Calculated properties

In the lab, TiO2 (P42/mnm) shows a = 4.59 Å (tP6). Calculations on rutile TiO₂ (P4₂/mnm, No. 136) with r²SCAN+D3 yield a unit-cell edge length a of 4.582 Å and a lattice parameter c of 2.949 Å.

As measured, TeO2 (P41212) has a formation enthalpy of -322.4 kJ/mol (298 K). With HSE06+D3, we obtain for alpha-TeO₂ an enthalpy of formation of -1.00 eV atom⁻¹.

Calculations on monoclinic Ca₄GdO(BO₃)₃ (Cm, No. 8) with vdW-DF3-opt2 yield a polycrystalline shear modulus G of 42.0 GPa, an aggregate Young's modulus of 111 GPa, an orientation-averaged Poisson's ratio of 0.323, a single-crystal elastic constant C11 of 169 GPa, a single-crystal elastic constant C12 of 67.6 GPa and a single-crystal elastic constant C13 of 83.8 GPa.

Calculations on A15 Cr₃Ga with vdW-DF2 yield a magnetic moment per atom of 0.00 Bohr magnetons per atom.

In experiments on Cu3Au (Pm-3m), the formation enthalpy is -26.8 kJ/mol (L12). Calculations on auricupride (Cu₃Au) with DFT-HSE06 yield an enthalpy of formation of -0.07 eV atom⁻¹.

In the lab, BaV2O5(SeO3) (Pnma) shows a band gap of 2.13 eV (powder, UV-vis diffuse reflectance). Calculations on BaV2O5(SeO3) (Pnma) with RPBE (remark: it relaxed far from the starting structure) yield a calculated E_g (direct) of 1.91 eV.

As measured, SrMoO4 (I41/a) has a highest zone-centre phonon of 886 cm⁻¹ (powder, FT-Raman). With DFT-PBE, we obtain for scheelite-type SrMoO₄ (I4₁/a, No. 88) (remark: without LO-TO splitting) a highest phonon wavenumber at q = 0 (without LO–TO splitting) of 872 cm⁻¹.

In the lab, RbI (Fm-3m) shows a volume of 49.21 Å³/atom (diffraction). Calculations on rock salt RbI (Fm3̄m, No. 225) with DFT-PBE yield a V/N of 52.5 Å³/atom.